Benchmark for C6H8O2 (C2/m)

Volume: calculated: r2SCAN+rVV10 7.71 Å³/atom | expt.: 7.91 Å³/atom (100 K, diffraction); 8.25 Å³/atom (190 K, diffraction)